First-principles data

PBEsol run on Bi1 La1 Rb2 S3 Te1 (#6) finished: bulk modulus = 34 GPa
PBEsol run on Cu2 Ti1 (#129) finished: bulk modulus = 150 GPa
PBEsol run on PtNi2Co3 (P4/mmm) finished: bulk modulus = 239 GPa
LDA run on Au3 Zn1 (#123) finished: bulk modulus = 206 GPa
PET-MAD-S 1.6 (machine-learned potential) run on Au1 Ca2 Pt5 Y4 (#139) finished: bulk modulus = 73 GPa
PET-OMAD-S (machine-learned potential) run on Ca3 Mg1 Se4 (#221) finished: bulk modulus = 54 GPa
PET-OMat-S (machine-learned potential) run on Cd1 Pb2 S4 Sn1 (#166) finished: bulk modulus = 56 GPa
SevenNet-0 (machine-learned potential) run on Al2 As2 In1 N1 (#8) (remark: doubtful: it relaxed to a cell whose proportions differ from the given one's by over 8%) finished: bulk modulus = 70 GPa
PBEsol run on As1 C2 Se1 V4 (#187) finished: bulk modulus = 210 GPa
PBEsol run on Al1 Ga4 Sb5 (#82) finished: bulk modulus = 52 GPa
PBEsol run on N6 Nb1 Ta5 (#174) finished: bulk modulus = 324 GPa
PBEsol run on In1 S2 Y1 (#166) finished: bulk modulus = 48 GPa
PBE0+SOC run on zinc tin trioxide (ZnSnO₃) (#38) finished: bulk modulus = 88 GPa
PBEsol run on Ba5Sr3Au4 (Cm) finished: bulk modulus = 14 GPa
PBEsol run on B7NP6 (I-4m2) finished: bulk modulus = 182 GPa
PBEsol run on Ba2 Hg1 O3 (#166) finished: bulk modulus = 62 GPa
PBEsol run on Mg2 Se1 Te1 (#123) finished: bulk modulus = 56 GPa
SevenNet-0 (machine-learned potential) run on Eu1 Rh1 Si1 (#129) finished: bulk modulus = 71 GPa
PBEsol run on Ba3SiSe3SO (Cm) finished: bulk modulus = 36 GPa
PBEsol run on Ag1 Al2 I1 S3 (#8) finished: bulk modulus = 41 GPa
rVV10 run on I1 K2 O6 Y1 (#225) finished: bulk modulus = 117 GPa
PBEsol run on In2 Mg6 N1 (#225) finished: bulk modulus = 53 GPa
HSE06 run on Ag1 Cu1 V10 (#12) finished: bulk modulus = 185 GPa
PET-OMAD-S (machine-learned potential) run on Ag1 Cd1 Cu1 S2 Si1 Te2 (#5) finished: bulk modulus = 56 GPa
PBEsol run on Al1 Mo1 Ni2 (#123) finished: bulk modulus = 215 GPa
HSE06 run on Al1 Cu1 Ga1 Ni1 (#99) finished: bulk modulus = 139 GPa
r2SCAN run on lanthanum silver oxysulfide (LaAgOS) (#129) finished: bulk modulus = 80 GPa
PET-OMat-S+D3(BJ) (machine-learned potential) run on Al1 Ga1 In2 Sb4 (#82) finished: bulk modulus = 46 GPa
PBEsol run on Mn1 Rh1 Sn1 Ti1 (#216) finished: bulk modulus = 204 GPa
r2SCAN run on barium sulphide (BaS) (#194) finished: bulk modulus = 43 GPa [measured: BaS (Fm-3m): bulk modulus = 55.1 GPa (high-pressure X-ray diffraction)]
PET-OMat-S (machine-learned potential) run on Mo1 Ru2 Ti3 (#123) finished: bulk modulus = 195 GPa
PBEsol run on Hf2ZrTiN4 (P4mm) finished: bulk modulus = 276 GPa